DFT (r2SCAN) gives UCo in I2₁3, no. 199 (no spin) a cell volume per atom of 15.3 Å3/atom. Measurements on UCo (I213) find a volume of 16.05 Å³/atom (diffraction).
r2SCAN+rVV10 gives La₆FeTl₂ in C2/m, no. 12 a cell volume per atom of 30.8 Å3/atom.
r2SCAN+U gives CaNiAs₂O₇ in P2₁/c, no. 14 a cell volume per atom of 13.0 Å3/atom.
DFT-PBEsol gives Ti2S in Pnnm a cell volume per atom of 14.2 Å3/atom. Experiment gives it a volume of 14.72 Å³/atom (diffraction).
DFT (r2SCAN) predicts that CuNi₃O₆ in R3, no. 146 has a cell volume per atom of 9.0 Å3/atom.
DFT (r2SCAN) gives Pr₂PdO₄ in Cmce, no. 64 a cell volume per atom of 14.8 Å3/atom.
DFT (r2SCAN) gives KPd₆Se₂ in R3̄m, no. 166 a cell volume per atom of 22.9 Å3/atom.
DFT (r2SCAN) gives Nd5Co2O12 in C2/m a cell volume per atom of 13.9 Å3/atom.
HSE06+D3 gives ScSb₃Te₆ in R3̄m, no. 166 a cell volume per atom of 29.9 Å3/atom.
PBE0 gives BaSrHfZrO₆ in F4̄3m, no. 216 a cell volume per atom of 14.4 Å3/atom.
r2SCAN+rVV10 gives Sr₃Ga₃Al in C2/m, no. 12 a cell volume per atom of 27.6 Å3/atom.
DFT (r2SCAN) gives Mn₄RuGa₅ in P4/m, no. 83 a cell volume per atom of 14.2 Å3/atom.
optB86b-vdW gives TiTaSe in P4/nmm a cell volume per atom of 18.3 Å3/atom.
hybrid DFT (HSE06) gives Li₂SiO₃ in Cmc2₁, no. 36 a cell volume per atom of 9.8 Å3/atom. Experimentally, it has a volume of 9.84 Å³/atom (diffraction).
DFT (r2SCAN) predicts that rock-salt TmS has a cell volume per atom of 19.8 Å3/atom.
DFT (r2SCAN) predicts that Ag₂CdSnTe₃S in P1, no. 1 has a cell volume per atom of 31.4 Å3/atom.
r2SCANh gives Li₂MgGeO₄ in Pmn2₁, no. 31 a cell volume per atom of 10.6 Å3/atom.
r2SCAN+rVV10 gives La₃GaO in Pm3̄m, no. 221 a cell volume per atom of 24.8 Å3/atom.
r2SCAN+U predicts that alpha-FeSO₄ has a cell volume per atom of 11.6 Å3/atom. Measurements on FeSO4 (Pnma) find a volume of 11.81 Å³/atom (293 K, diffraction).
DFT (r2SCAN) gives Er₂Ni₂Cd in P4/mbm, no. 127 a cell volume per atom of 19.0 Å3/atom.
hybrid DFT (HSE06) predicts that NaV₃O₇ in Pmmn, no. 59 has a cell volume per atom of 13.2 Å3/atom.
HSE06+D3 gives Sc₂SeS₂ in Immm, no. 71 a cell volume per atom of 21.6 Å3/atom.
DFT (r2SCAN) gives Ba₂Ge₅Si₃O₁₈ in P6̄, no. 174 a cell volume per atom of 13.5 Å3/atom.
rev-vdW-DF2 predicts that BaSnF₆ in R3̄, no. 148 has a cell volume per atom of 14.8 Å3/atom.
DFT (r2SCAN) predicts that TbCoSi₃ in I4mm, no. 107 has a cell volume per atom of 15.5 Å3/atom.
r2SCAN+rVV10 gives Y₅Ge₂Te₂ in Cmce, no. 64 a cell volume per atom of 26.0 Å3/atom.
DFT (r2SCAN) gives Zr₂₁S₈ in I4/m, no. 87 a cell volume per atom of 19.8 Å3/atom.
r2SCAN+rVV10 predicts that NaCl-type CeO has a cell volume per atom of 15.5 Å3/atom.
r2SCAN+rVV10 predicts that BaIn4Se7 in Pmn21 has a cell volume per atom of 29.7 Å3/atom.
DFT (r2SCAN) predicts that Y16Mg3Ni4Al in R3m has a cell volume per atom of 26.5 Å3/atom.
DFT (r2SCAN) gives Y₆RhS₅ in C2/m, no. 12 a cell volume per atom of 21.7 Å3/atom.
HSE06+D3 gives NaSnP in P6₃mc, no. 186 a cell volume per atom of 23.8 Å3/atom.